Simulation summary

B2 RuGa (space group Pm-3m)
functional: revTPSS
spin moment of Ru: 0.00 μB

K2NiF4-type Sr2RuO4
functional: PBE+D3
spin moment of Ru: 0.00 μB

9R-BaRuO3 (space group R-3m)
functional: BLYP
spin moment of Ru: 0.73 μB

modified-fluorite RuO2
functional: SCAN
spin moment of Ru: 0.72 μB

Ba4Ru3O10 (space group Cmce, no. 64)
functional: revPBE
spin moment of Ru: 0.87 μB
lab value: ordered moment 1 μB (for Ru, roughly, the largest, on the Ru at the trimers' ends)